Calculated properties

## TaSi3Ge4 (space group P-43m)
PBEsol results
density ρ: 5.101 g cm⁻³
avg. NN distance r_NN: 2.440 angstrom
a-axis length: 5.655 angstrom
average nearest-neighbor distance at the 4-coordinate Ta site: 2.508 angstrom

## HfTaSi4 (space group F222)
PBE results
density ρ: 8.464 g cm⁻³
avg. NN distance r_NN: 2.599 angstrom
a-axis length: 4.947 angstrom
unit cell dimension b: 8.502 angstrom
unit cell dimension c: 8.803 angstrom
average nearest-neighbor distance at the 10-coordinate Ta site: 2.770 angstrom

## InAlPSb (space group #115)
r2SCAN results
density ρ: 4.479 g cm⁻³
avg. NN distance r_NN: 2.550 angstrom
a-axis length: 4.251 angstrom
unit cell dimension c: 12.09 angstrom
average nearest-neighbor distance at the 4-coordinate P site: 2.521 angstrom

## Au3Na5O4 (space group #139)
PBE results
density ρ: 6.504 g cm⁻³
avg. NN distance r_NN: 2.180 angstrom
a-axis length: 6.911 angstrom
unit cell dimension c: 8.231 angstrom
average nearest-neighbor distance at the 2-coordinate Au site: 2.044 angstrom

## TiSiCSn (space group #156)
PBE results
density ρ: 4.772 g cm⁻³
avg. NN distance r_NN: 2.105 angstrom
a-axis length: 3.314 angstrom
unit cell dimension c: 7.562 angstrom
average nearest-neighbor distance at the 4-coordinate Ti site: 2.731 angstrom

## MgO (space group Fm-3m), +0.8% biaxial strain in the (001) plane
PBEsol results
density ρ: 3.549 g cm⁻³
avg. NN distance r_NN: 2.095 angstrom
minimum distance from O to its nearest neighbors: 2.095 angstrom
first-shell O bond distance (max.): 2.122 angstrom
lattice strain perpendicular to the (001) planes: -0.479 %
lab value: unstrained MgO (periclase, Fm-3m): density 3.6 g/cm³ (298 K)

## Au2BC2 (space group #139)
PBE results
density ρ: 9.782 g cm⁻³
avg. NN distance r_NN: 1.775 angstrom
a-axis length: 3.123 angstrom
unit cell dimension c: 14.92 angstrom
average nearest-neighbor distance at the 5-coordinate Au site: 2.359 angstrom

## SnSi (space group #216), ordering with Pmm2 symmetry, 100% of pairs unlike
PBE results
density ρ: 4.361 g cm⁻³
avg. NN distance r_NN: 2.628 angstrom

## PbZrO3 (space group #140)
PBE results
density ρ: 8.021 g cm⁻³
avg. NN distance r_NN: 2.218 angstrom
a-axis length: 5.839 angstrom
unit cell dimension c: 8.415 angstrom
average nearest-neighbor distance at the 8-coordinate Pb site: 2.791 angstrom
lab value: PbZrO3 (Pbam): density 8.3 g/cm³

## HfZrSi2O8 (space group #35)
PBE results
density ρ: 6.021 g cm⁻³
avg. NN distance r_NN: 1.853 angstrom
a-axis length: 6.435 angstrom
unit cell dimension b: 6.446 angstrom
unit cell dimension c: 6.036 angstrom
average nearest-neighbor distance at the 6-coordinate Si site: 1.849 angstrom

## Mg2Zn (space group #139)
PBE results
density ρ: 3.212 g cm⁻³
avg. NN distance r_NN: 2.853 angstrom
a-axis length: 3.232 angstrom
unit cell dimension c: 11.28 angstrom
average nearest-neighbor distance at the 12-coordinate Mg site: 3.092 angstrom

## KLaO2 (space group #166)
PBEsol results
density ρ: 4.788 g cm⁻³
avg. NN distance r_NN: 2.543 angstrom
a-axis length: 3.690 angstrom
unit cell dimension c: 18.53 angstrom
average nearest-neighbor distance at the 6-coordinate La site: 2.438 angstrom
lab value: density 4.68 g/cm³ (α-NaFeO2 type, powder, directly measured, not X-ray density), a = 3.7, c = 18.71 Å (diffraction)

## PtHgIn (space group #160)
r2SCAN results
density ρ: 12.75 g cm⁻³
avg. NN distance r_NN: 2.770 angstrom

## Ba2AgAuP2 (space group #187)
PBE results
density ρ: 6.687 g cm⁻³
avg. NN distance r_NN: 2.878 angstrom
a-axis length: 4.487 angstrom
unit cell dimension c: 9.134 angstrom
average nearest-neighbor distance at the 12-coordinate Ba site: 3.453 angstrom

## Sr2ZrTiO6 (space group #225)
LDA results
density ρ: 5.405 g cm⁻³
avg. NN distance r_NN: 2.119 angstrom
a-axis length: 7.959 angstrom
average nearest-neighbor distance at the 8-coordinate Sr site: 2.815 angstrom

## NbCo2Al (space group #123)
PBEsol results
density ρ: 7.716 g cm⁻³
avg. NN distance r_NN: 2.552 angstrom
a-axis length: 4.200 angstrom
unit cell dimension c: 2.900 angstrom
average nearest-neighbor distance at the 8-coordinate Nb site: 2.552 angstrom

## hercynite (FeAl2O4), (001)-plane biaxial strain: +2.25%
PBEsol results
density ρ: 4.229 g cm⁻³
avg. NN distance r_NN: 1.915 angstrom
minimum distance from Fe to its nearest neighbors: 1.981 angstrom
first-shell Fe bond distance (max.): 1.981 angstrom
lattice strain perpendicular to the (001) planes: -2.770 %
lab value: unstrained FeAl2O4 (spinel, Fd-3m): density 4.256 g/cm³ (X-ray)

## In2TeP (space group #40)
LDA results
density ρ: 6.310 g cm⁻³
avg. NN distance r_NN: 2.716 angstrom
a-axis length: 6.952 angstrom
unit cell dimension b: 10.99 angstrom
unit cell dimension c: 10.70 angstrom
average nearest-neighbor distance at the 2-coordinate P site: 2.639 angstrom

## lithium niobate-type TiFeO3
PBEsol results
density ρ: 4.989 g cm⁻³
avg. NN distance r_NN: 1.922 angstrom
a-axis length: 5.037 angstrom
unit cell dimension c: 13.79 angstrom
shortest Fe nearest-neighbor distance: 2.011 angstrom
lab value: density 4.9 g/cm³ (wangdaodeite (LiNbO3 type)), a = 5.124, c = 13.733 Å (LiNbO3-type, natural grains in shocked meteorite, electron diffraction)

## PdRu (space group P4/mmm)
PBEsol results
density ρ: 12.39 g cm⁻³
avg. NN distance r_NN: 2.671 angstrom
a-axis length: 2.671 angstrom
unit cell dimension c: 3.898 angstrom
average nearest-neighbor distance at the 12-coordinate Pd site: 2.700 angstrom

## NaKMnF4 (space group #107)
PBEsol results
density ρ: 2.954 g cm⁻³
avg. NN distance r_NN: 2.157 angstrom
a-axis length: 4.167 angstrom
unit cell dimension c: 12.50 angstrom
average nearest-neighbor distance at the 9-coordinate Na site: 2.779 angstrom

## ZnHgS2 (space group #166)
LDA results
density ρ: 7.830 g cm⁻³
avg. NN distance r_NN: 2.549 angstrom
a-axis length: 3.655 angstrom
unit cell dimension c: 18.15 angstrom
average nearest-neighbor distance at the 6-coordinate Zn site: 2.497 angstrom

## Li12Ga4SO11 (space group #38)
PBEsol results
density ρ: 3.151 g cm⁻³
avg. NN distance r_NN: 1.905 angstrom
a-axis length: 3.541 angstrom
unit cell dimension b: 13.00 angstrom
unit cell dimension c: 13.05 angstrom
average nearest-neighbor distance at the 4-coordinate Ga site: 1.958 angstrom

## TiVGe2Si2 (space group #5)
r2SCAN results
density ρ: 5.872 g cm⁻³
avg. NN distance r_NN: 2.535 angstrom
a-axis length: 4.790 angstrom
unit cell dimension b: 8.299 angstrom
unit cell dimension c: 4.893 angstrom
lattice angle β of the conventional cell: 119.2 deg

## CsCl-type RbI (space group #221)
PBE results
density ρ: 3.904 g cm⁻³
avg. NN distance r_NN: 3.886 angstrom
a-axis length: 4.487 angstrom
average nearest-neighbor distance at the 8-coordinate Rb site: 3.886 angstrom
lab value: RbI (cubic, Fm-3m): density 3.55 g/cm³ (298 K)

## NaTiSSe (space group #25)
LDA results
density ρ: 3.061 g cm⁻³
avg. NN distance r_NN: 2.425 angstrom
a-axis length: 3.876 angstrom
unit cell dimension b: 3.920 angstrom
unit cell dimension c: 6.494 angstrom
average nearest-neighbor distance at the 4-coordinate Na site: 2.734 angstrom

## Co2GePd2Si5 (space group #99)
PBEsol results
density ρ: 6.975 g cm⁻³
avg. NN distance r_NN: 2.502 angstrom
a-axis length: 2.854 angstrom
unit cell dimension c: 15.89 angstrom
average nearest-neighbor distance at the 12-coordinate Ge site: 2.848 angstrom

## Sr2NbSnO6 (space group #83)
PBE results
density ρ: 5.590 g cm⁻³
avg. NN distance r_NN: 2.142 angstrom
a-axis length: 5.858 angstrom
unit cell dimension c: 4.180 angstrom
average nearest-neighbor distance at the 6-coordinate Nb site: 2.020 angstrom

## KCrBr3 (space group #221)
PBEsol results
density ρ: 3.975 g cm⁻³
avg. NN distance r_NN: 2.799 angstrom
a-axis length: 5.170 angstrom
average nearest-neighbor distance at the 2-coordinate Br site: 2.585 angstrom

## TaNb3N4 (space group #187)
r2SCAN results
density ρ: 9.864 g cm⁻³
avg. NN distance r_NN: 2.220 angstrom

## V2TaNbO8 (space group #44), AFM, alternating (001) planes
PBEsol results
density ρ: 6.439 g cm⁻³
avg. NN distance r_NN: 1.947 angstrom

## MnAl4 (space group #229)
PBEsol results
density ρ: 3.125 g cm⁻³
avg. NN distance r_NN: 2.413 angstrom
a-axis length: 5.573 angstrom
average nearest-neighbor distance at the 2-coordinate Al site: 2.413 angstrom
lab value: MnAl4 (phase not stated): density 3.624 g/cm³ (X-ray)